Calculated properties

When orthorhombic CaGe [Cmcm, #63] is calculated with DFT-PBEsol, the volumetric mass density is 3.891 g/cc, the average nearest-neighbor distance ⟨dNN⟩ is 2.824 Å, the a-axis lattice constant is 4.496 Å, the b is 10.74 Å, the unit-cell edge length c is 3.984 Å and the ⟨d⟩ from the Ge site to its 9 NNs is 2.994 Å. In experiments on it, a = 4.57, b = 10.832, c = 3.998 Å (single crystal, 200 K, single-crystal X-ray diffraction, on the paper's own axes).
We ran r²SCAN+D3(BJ) on monoclinic La2SrO4 [C2/m, #12] and found that its volumetric mass density is 5.752 g/cc, its average nearest-neighbor distance ⟨dNN⟩ is 2.297 Å, its a-axis lattice constant is 21.29 Å, its b is 4.058 Å, its unit-cell edge length c is 5.743 Å and its cell angle beta (conventional cell) is 91.86 deg.
We ran DFT-r2SCAN on cubic AlCuNiTi [F-43m, #216] (+1% equibiaxial strain in (001)) and found that its volumetric mass density is 6.300 g/cc, its average nearest-neighbor distance ⟨dNN⟩ is 2.565 Å, its distance from copper to the closest atom in its first coordination shell is 2.565 Å, its longest Cu bond length in the first coordination shell is 2.565 Å and its strain along the (001) plane normal is -1.250 %.
When rhombohedral Al7P2As4Sb [R3m, #160] is calculated with DFT-r2SCAN, the volumetric mass density is 3.459 g/cc, the average nearest-neighbor distance ⟨dNN⟩ is 2.438 Å, the a-axis lattice constant is 4.022 Å, the unit-cell edge length c is 69.10 Å and the ⟨d⟩ from the Al site to its 4 NNs is 2.466 Å.
When tetragonal ordered Cd0.8Hg0.2S [I-4m2, #119] is calculated with DFT-r2SCAN, the volumetric mass density is 5.275 g/cc, the average nearest-neighbor distance ⟨dNN⟩ is 2.547 Å, the a-axis lattice constant is 4.167 Å, the unit-cell edge length c is 29.39 Å and the ⟨d⟩ from the S site to its 4 NNs is 2.550 Å. Experimentally, Cd0.8Hg0.2S (phase not stated) has a density of 5.492 g/cm³ (orthorhombic, X-ray density from lattice parameters).
We ran DFT-r2SCAN on monoclinic InK2Br5 [C2, #5] and found that its volumetric mass density is 3.052 g/cc, its average nearest-neighbor distance ⟨dNN⟩ is 2.790 Å, its b is 6.657 Å, its unit-cell edge length c is 8.385 Å, its cell angle beta (conventional cell) is 123.9 deg and its ⟨d⟩ from the In site to its 5 NNs is 2.634 Å.
We ran DFT-r2SCAN on cubic La3CAs [Pm-3m, #221] and found that its volumetric mass density is 6.294 g/cc, its average nearest-neighbor distance ⟨dNN⟩ is 2.763 Å, its a-axis lattice constant is 5.103 Å and its ⟨d⟩ from the As site to its 12 NNs is 3.608 Å.
When orthorhombic Pd5Mn [Cmmm, #65] is calculated with DFT-r2SCAN, the volumetric mass density is 10.92 g/cc, the average nearest-neighbor distance ⟨dNN⟩ is 2.744 Å, the a-axis lattice constant is 3.888 Å, the b is 11.78 Å, the unit-cell edge length c is 3.899 Å and the ⟨d⟩ from the Mn site to its 12 NNs is 2.751 Å.
When Sr3In4O9 [R3] is calculated with DFT-HSE06, the volumetric mass density is 6.149 g/cc, the average nearest-neighbor distance ⟨dNN⟩ is 2.206 Å, the a-axis lattice constant is 5.777 Å, the unit-cell edge length c is 24.28 Å and the ⟨d⟩ from the In site to its 6 NNs is 2.194 Å.
When triclinic TiCu2BaTe3Se [P1, #1] is calculated with DFT-r2SCAN, the volumetric mass density is 5.288 g/cc, the average nearest-neighbor distance ⟨dNN⟩ is 2.634 Å, the a-axis lattice constant is 6.713 Å, the b is 6.737 Å, the unit-cell edge length c is 6.812 Å and the ⟨d⟩ from the Te site to its 3 NNs is 2.644 Å.
We ran DFT-r2SCAN on orthorhombic Ag5CuHf6 [Cmm2, #35] and found that its volumetric mass density is 12.25 g/cc, its average nearest-neighbor distance ⟨dNN⟩ is 2.825 Å, its a-axis lattice constant is 4.809 Å, its b is 14.42 Å, its unit-cell edge length c is 6.545 Å and its mean separation ⟨d⟩ between copper and its 9 closest neighbors is 2.849 Å.
When PdPtSb2 [P-3m1] is calculated with DFT-r2SCAN, the volumetric mass density is 10.89 g/cc, the average nearest-neighbor distance ⟨dNN⟩ is 2.757 Å, the a-axis lattice constant is 4.132 Å, the unit-cell edge length c is 5.622 Å and the ⟨d⟩ from the Pt site to its 8 NNs is 2.762 Å.
When monoclinic BiCuSrTe3 [P21/m, #11] is calculated with DFT-PBEsol, the volumetric mass density is 6.684 g/cc, the average nearest-neighbor distance ⟨dNN⟩ is 2.905 Å, the a-axis lattice constant is 9.254 Å, the b is 4.325 Å, the unit-cell edge length c is 9.409 Å and the cell angle beta (conventional cell) is 101.4 deg.
When tetragonal TlNa2PSe4 [I-42m, #121] is calculated with DFT-HSE06, the volumetric mass density is 4.300 g/cc, the average nearest-neighbor distance ⟨dNN⟩ is 2.530 Å, the a-axis lattice constant is 7.442 Å, the unit-cell edge length c is 8.328 Å and the mean distance between the Se site and its first-shell neighbors is 2.204 Å.
When trigonal HgCd3S3Se [P3m1, #156] is calculated with DFT-r2SCAN, the volumetric mass density is 5.605 g/cc, the average nearest-neighbor distance ⟨dNN⟩ is 2.565 Å, the a-axis lattice constant is 4.215 Å, the unit-cell edge length c is 13.73 Å and the ⟨d⟩ from the Hg site to its 4 NNs is 2.574 Å.
We ran DFT-r2SCAN on tetragonal Cu2OSe [I-42d, #122] and found that its volumetric mass density is 6.153 g/cc, its average nearest-neighbor distance ⟨dNN⟩ is 2.049 Å, its a-axis lattice constant is 4.868 Å, its unit-cell edge length c is 10.12 Å and its ⟨d⟩ from the Cu site to its 2 NNs is 1.938 Å.
When monoclinic Cd4PbTeSe4 [Cm, #8] is calculated with DFT-r2SCAN, the volumetric mass density is 5.731 g/cc, the average nearest-neighbor distance ⟨dNN⟩ is 2.697 Å, the b is 4.448 Å, the unit-cell edge length c is 6.395 Å, the cell angle beta (conventional cell) is 102.6 deg and the mean separation ⟨d⟩ between tellurium and its 4 closest neighbors is 2.831 Å.
When monoclinic Ga3Cd3Sb3SeS2 [Cm, #8] is calculated with DFT-HSE06, the volumetric mass density is 5.246 g/cc, the average nearest-neighbor distance ⟨dNN⟩ is 2.500 Å, the a-axis lattice constant is 7.430 Å, the b is 12.87 Å, the unit-cell edge length c is 7.409 Å and the cell angle beta (conventional cell) is 109.5 deg.
When orthorhombic Sn2AlZn3Y3La3 [Imm2, #44] is calculated with DFT-r2SCAN, the volumetric mass density is 6.029 g/cc, the average nearest-neighbor distance ⟨dNN⟩ is 3.193 Å, the a-axis lattice constant is 5.295 Å, the b is 15.87 Å, the unit-cell edge length c is 7.497 Å and the ⟨d⟩ from the Sn site to its 8 NNs is 3.258 Å.
When hexagonal AlTaHfC [P-6m2, #187] is calculated with DFT-r2SCAN, the volumetric mass density is 10.85 g/cc, the average nearest-neighbor distance ⟨dNN⟩ is 2.386 Å, the a-axis lattice constant is 3.153 Å, the unit-cell edge length c is 14.16 Å and the ⟨d⟩ from the Hf site to its 3 NNs is 2.240 Å.
We ran DFT-r2SCAN on tetragonal Cu6S2Se [I4/mmm, #139] and found that its volumetric mass density is 6.564 g/cc, its average nearest-neighbor distance ⟨dNN⟩ is 2.395 Å, its a-axis lattice constant is 3.934 Å, its unit-cell edge length c is 17.14 Å and its mean distance between the Cu site and its first-shell neighbors is 2.633 Å.
When Zr2ReRh [P4/mmm] is calculated with DFT-r2SCAN, the volumetric mass density is 11.06 g/cc, the average nearest-neighbor distance ⟨dNN⟩ is 2.836 Å, the a-axis lattice constant is 3.296 Å, the unit-cell edge length c is 6.517 Å and the ⟨d⟩ from the Re site to its 8 NNs is 2.828 Å.
We ran DFT-r2SCAN on WAgGa2 [P4/mmm] and found that its volumetric mass density is 11.46 g/cc, its average nearest-neighbor distance ⟨dNN⟩ is 2.739 Å, its a-axis lattice constant is 4.669 Å, its unit-cell edge length c is 2.867 Å and its ⟨d⟩ from the W site to its 12 NNs is 2.854 Å.
We ran DFT-r2SCAN on rhombohedral Al3PdHf2 [R-3m, #166] and found that its volumetric mass density is 8.915 g/cc, its average nearest-neighbor distance ⟨dNN⟩ is 2.732 Å, its a-axis lattice constant is 5.293 Å, its unit-cell edge length c is 12.54 Å and its ⟨d⟩ from the Hf site to its 16 NNs is 3.103 Å.